| Compound | Space group | Case | Theory | Remark | Result | experiment |
|---|---|---|---|---|---|---|
| RuFe3Si4 | R3 | +0.5% biaxial strain parallel to (0001) | PET-OMat-S (machine-learned potential) | without LO-TO splitting | highest phonon wavenumber at q = 0 (without LO–TO splitting) 457 cm-1 | - |
| Ga4Al2P5Sb | Cm | +1.6% biaxial strain in the (010) plane | vdW-DF-C09 | - | average electron effective mass 0.31 m₀ | - |
| NaCl-type CsCl | - | at 4 GPa | GW (G0W0@PBE) | - | theoretical min. direct gap 7.604 eV | CsCl (CsCl type, Pm-3m) at ambient pressure: band gap 8.3 eV (mostly low-temperature values) |
| Y4PTe3 | Pm-3m | - | LDA | - | formation energy per atom -1.4 eV atom⁻¹ | - |
| Ni4As3Bi | Pmm2 | -1.5% uniaxial deformation along [100] | PBE | - | volume 16 Å³/atom | - |
| 10H-SiC | P3m1 | - | Tersoff (force field) | - | volume 10 Å³/atom | volume 10.34 Å³/atom (diffraction) |
| Fe4Co5Pt | Cmmm | - | SevenNet-0 (machine-learned potential) | doubtful: it relaxed to a cell whose proportions differ from the given one's by over 8% | formation energy per atom 0.0 eV atom⁻¹ | - |
| MnS | Cmc21 | -0.75% uniaxial strain along [100] | PET-OMat-S+D3(BJ) (machine-learned potential) | doubtful | strain energy Es 0.134 meV per atom; uniaxial stress σ (positive in tension) -0.299 GPa | - |
| MgZn5S6 | Pmm2 | - | PBEsol | - | polycrystalline transverse sound velocity 2.818 km s⁻¹; θD from the mean sound velocity 347.7 K | - |
| Li4AgF5 | C2/m | -0.75% biaxial strain parallel to (001) | PBE | doubtful | directional harmonic mean hole mass ⟨1/mh*⟩⁻¹ 8.359 m₀ | - |
| GeSiO2S2 | C2 | - | PBEsol | - | formation energy per atom -1.3 eV atom⁻¹ | - |
| GeSb2S4 | - | ultrathin sheet, in-plane εxx = εyy = +1% | SCAN | doubtful: the gap is so narrow that the bands may be crossed or inverted | theoretical Eg 0.1 eV | - |
| BePbSSe | P3m1 | - | TPSS | doubtful: it includes the strain energy of another functional's geometry | formation energy per atom -0.5 eV atom⁻¹ | - |
| Pb3Si | R3m | - | PET-MAD-S 1.6 (machine-learned potential) | - | B0 38 GPa | - |
| LiNiO6Cl | P312 | - | PBE | - | volume 10 Å³/atom | - |
| hexagonal close-packed Ir | - | - | PET-OMat-S (machine-learned potential) | - | volume 15 Å³/atom | Ir (Fm-3m): volume 14.15 Å³/atom (diffraction) |
| AuAl | P21/m | - | PBE | - | lattice parameter a 6.352 Å; b-axis length 3.485 Å; unit-cell edge length c 6.413 Å; density 10.48 g/cm^3; average nearest-neighbor distance ⟨dNN⟩ 2.625 Å; interaxial angle β in the conventional cell 90.12 ° | density 11 g/cm³ (distorted MnP (B31) type, X-ray density, Guinier X-ray diffraction) |
| Ni | Fm-3m | - | PBE | - | B0 203 GPa | bulk modulus 190 GPa (fcc) |
| SnSi2C3 | Cm | +1.5% biaxial strain parallel to (001) | PET-OMat-S (machine-learned potential) | - | strain energy Es 7.156 meV per atom; mean in-plane stress σ∥ (positive = tensile) 6.019 GPa | - |
| InGaN2 | P3m1 | - | GW (G0W0@PBE) | - | theoretical min. direct gap 0.954 eV | In0.5Ga0.5N (alloy, wurtzite, P63mc): band gap 1.75 eV (film, 295 K, optical absorption) |
| MnPt2Co | P3m1 | - | LDA (VWN) | not the ground state | density of states within about 0.2 eV of the Fermi energy 2.003 states/eV per atom; mean carrier speed at the Fermi energy 1.913 10⁵ m/s; spin polarization around the Fermi energy 9.42 %; highest spin moment of any atom 2.199 Bohr magnetons | - |
| Ni8Ge3Si | Pmm2 | -1.5% uniaxial deformation along [010] | LDA | - | density of states within about 0.4 eV of the Fermi energy 0.557 states/eV per atom | - |
| Sc4IrPtGa2 | R-3m | -0.8% biaxial strain parallel to (0001) | PET-OMat-S (machine-learned potential) | - | volume 18 Å³/atom | - |
| GeSe | - | sheet | HSE06 | - | theoretical Eg 1.3 eV | - |